Simulation summary

ordered Sn0.125Si0.875 [P-43m, no. 215] by PET-OMat-S (machine-learned potential) => volume 22.0 Å³/atom
SnMoSe4 [P2/m, no. 10] by LDA => energy of formation -0.31 eV/atom
Ga2BAs3 [P3m1], +2% biaxial strain in the (0001) plane by r²SCAN => volume 20.5 Å³/atom
Al [Fm-3m] by PBEsol => volume 16.2 Å³/atom; vs measured: volume = 16.60 Å³/atom (diffraction)